Calculated properties

Task: estimate the vdW-DF-C09 result for WO3 (P-421m) (-2.25% biaxial strain in the (100) plane).
Answer: average volume per atom 13.3 Å³ per atom
Experimentally, unstrained WO3 (P21/c) has a volume of 13.22 Å³/atom (diffraction).